Simulation summary

Formula & Symmetry & Case & expt. & Method & Remark & Mean atomic volume [Å³ per atom] \\
\hline
arsenopyrite-type iridium dinitride & - & [100] axis strained uniaxially by -0.75% & - & GAM & - & 9.4 \\
orthorhombic Mg₂TiAl & F222 & - & - & LDA & doubtful: it relaxed to a cell whose proportions differ from the given one's by over 8% & 18.1 \\
tetragonal BaAu₂Zn₂ & I4/mmm & - & - & r2SCAN+SOC & - & 22.7 \\
monoclinic CsRbLi₂Mg₂O₄ & Cm & - & - & r2SCAN & - & 14.6 \\
Hf2GaO & R3m & - & - & r2SCAN+D3(BJ)-ATM & - & 15.2 \\
cubic ScZrRuPt & F4̄3m & - & - & SOGGA & - & 16.9 \\
V2FeNi9 & Immm & - & - & r2SCAN & - & 10.9 \\
tetragonal YAu₅ & P4/mmm & - & - & vdW-DF & - & 20.7 \\
monoclinic lead niobate (PbNb₂O₆) & C2/m & - & PbNb2O6 (R3m): volume 13.62 Å³/atom (diffraction) & PBEsol & - & 14.7 \\
tetragonal CaCd₂ZnTe₄ & I4̄ & - & - & PET-MAD-S 1.6 (machine-learned potential) & - & 35.4 \\
orthorhombic La₂Au₃Si & Pmm2 & - & - & PET-OMAD-S (machine-learned potential) & doubtful: it relaxed to a cell whose proportions differ from the given one's by over 8% & 22.8 \\
rhombohedral caesium iodate (CsIO₃) & R3m & - & volume 20.37 Å³/atom (296 K, diffraction) & rSCAN & - & 20.2 \\
cubic Pd₂AuSn & Fm3̄m & - & - & LAK & - & 18.1 \\
monoclinic NaIn₂GaI₄ & P2/m & [001] axis strained uniaxially by +0.75% & - & PET-MAD-S 1.6 (machine-learned potential) & - & 38.2 \\
tetragonal CaRu₂SiGe & I4mm & - & - & HISS & - & 17.2 \\
Cd2SSe & R3m & +1.5% biaxial strain in the (0001) plane & - & PBEsol & - & 26.9 \\
tetragonal Mg₄CuGa & I422 & - & - & AM05 & - & 18.8 \\
K3Ta2BiO9 & P-3m1 & - & - & MACE-MPA-0 (machine-learned potential) & - & 13.8 \\
hexagonal CaYPd₄Mg₂ & P6̄m2 & - & - & PBEsol & - & 19.3 \\
hexagonal NbIr₃ & P6₃/mmc & - & NbIr3 (Pm-3m): volume 14.72 Å³/atom (diffraction) & HSE06 & - & 14.6 \\
hexagonal TiIrGe & P6̄m2 & [0001] axis strained uniaxially by +0.75% & - & optB88-vdW & - & 15.4 \\
monoclinic Ba₂CaNbO₆ & C2/m & [100] axis strained uniaxially by -4.5% & - & PBEsol & - & 14.7 \\
orthorhombic SnGe₅C₂ & Cmm2 & - & - & HSE03 & - & 18.1 \\
monoclinic CuHg₂GaTe₄ & Cm & - & - & PBEsol & - & 30.4 \\